Computed values

- Zn3HgW2O8 (P1), +2.4% uniaxial strain along [001]: DFT (r2SCAN) (remark: without LO-TO splitting) top optical phonon 902 cm⁻¹
- Y3MoRu4 (P4/mmm): hybrid DFT (HSE06) (remark: without LO-TO splitting) top optical phonon 251 cm⁻¹
- TiGe2O6 (P-31m), using the TiSn2O6 cell parameters: DFT (r2SCAN) (remark: without LO-TO splitting) top optical phonon 591 cm⁻¹
- K2H2SSe (Pm): DFT (r2SCAN) (remark: without LO-TO splitting) top optical phonon 2645 cm⁻¹
- PSI (C2/m): rVV10 (remark: without LO-TO splitting) top optical phonon 445 cm⁻¹
- MgCuP (P63mc): DFT (r2SCAN) (remark: without LO-TO splitting) top optical phonon 323 cm⁻¹
- NbWAlCu (Pmm2): PET-OMat-S (machine-learned potential) (remark: without LO-TO splitting) top optical phonon 346 cm⁻¹
- AlSb, ε_[111] = -1%, uniaxial: DFT (PBEsol) (remark: without LO-TO splitting) top optical phonon 315 cm⁻¹ [expt.: unstrained AlSb (F-43m): highest zone-centre phonon 319 cm⁻¹ (infrared reststrahlen reflectivity)]
- SrPt3Ga2 (P6/mmm): DFT (PBEsol) (remark: without LO-TO splitting) top optical phonon 243 cm⁻¹
- Cd3Zn2Se2Te3 (R3m), +1.5% equibiaxial strain in (0001), other strain components zero: hybrid DFT (HSE06) (remark: without LO-TO splitting) top optical phonon 211 cm⁻¹
- NiF3 (R-3c), using the PdF3 cell parameters: BLYP (remark: without LO-TO splitting) top optical phonon 399 cm⁻¹
- CsIF6 (R-3), (10-10) biaxial strain, ε = -2%: DFT (r2SCAN) (remark: without LO-TO splitting) top optical phonon 566 cm⁻¹
- Mg2Hf2Ti (I4/mmm): DFT (r2SCAN) (remark: without LO-TO splitting) top optical phonon 245 cm⁻¹
- Ti2AgH2 (I4/mmm), using the Ti2FeH2 cell parameters: DFT (r2SCAN) (remark: without LO-TO splitting) top optical phonon 1504 cm⁻¹
- Nb5Fe (P4/mmm), (001) biaxial strain, ε = -0.8%: DFT (PBEsol) (remark: without LO-TO splitting) top optical phonon 252 cm⁻¹
- TaNbW2Mo8 (P-1), (100) biaxial strain, ε = -1.2%: MACE-MPA-0 (machine-learned potential) (remark: without LO-TO splitting) top optical phonon 261 cm⁻¹
- Co3Si (P63/mmc), (10-10) biaxial strain, ε = +1%: DFT (PBEsol) (remark: without LO-TO splitting) top optical phonon 357 cm⁻¹
- ordered AlP0.8Sb0.2 (I-4), (001) biaxial strain, ε = -3%: DFT (PBEsol) (remark: without LO-TO splitting) top optical phonon 445 cm⁻¹
- BaPtTeO6 (P312): r²SCAN+D3(BJ) (remark: without LO-TO splitting) top optical phonon 673 cm⁻¹
- Ni2CuAl3 (Cmmm), at 20 GPa: DFT (r2SCAN) (remark: without LO-TO splitting) top optical phonon 414 cm⁻¹
- BaZnOSe (P63mc): r²SCAN+D3(BJ) (remark: without LO-TO splitting) top optical phonon 599 cm⁻¹
- MgLa2SnO6 (R-3), ε_[0001] = +2.4%, uniaxial: DFT (r2SCAN) (remark: without LO-TO splitting) top optical phonon 672 cm⁻¹ [expt.: unstrained MgLa2SnO6 (P21/c): highest zone-centre phonon 668.6 cm⁻¹ (powder, Raman)]
- TaPtCuAl (F-43m): DFT (PBEsol) (remark: without LO-TO splitting) top optical phonon 257 cm⁻¹
- CaVBr5Cl (P1): r²SCAN+rVV10 (remark: without LO-TO splitting) top optical phonon 296 cm⁻¹
- NbAu4 (I4/m): vdW-DF-cx (remark: without LO-TO splitting) top optical phonon 170 cm⁻¹
- RbNaCdS2 (I-4m2): PET-OMat-S (machine-learned potential) (remark: without LO-TO splitting) top optical phonon 277 cm⁻¹
- B2 CoGa (Pm-3m), at 9 GPa: PET-OMAD-S (machine-learned potential) (remark: without LO-TO splitting) top optical phonon 263 cm⁻¹
- ZrGa2In (P4/mmm): DFT (LDA) (remark: without LO-TO splitting) top optical phonon 212 cm⁻¹
- ordered Rb0.6Na0.4I (Immm): DFT (PBEsol) (remark: without LO-TO splitting) top optical phonon 166 cm⁻¹
- FeCo2Ga (Fm-3m), -1.5% uniaxial strain along [111]: DFT (PBEsol) (remark: without LO-TO splitting) top optical phonon 283 cm⁻¹
- LiVN2 (I-42d): DFT (PBEsol) (remark: without LO-TO splitting) top optical phonon 905 cm⁻¹
- Be2ZnHgS4 (P-42m): DFT (PBEsol) (remark: without LO-TO splitting) top optical phonon 539 cm⁻¹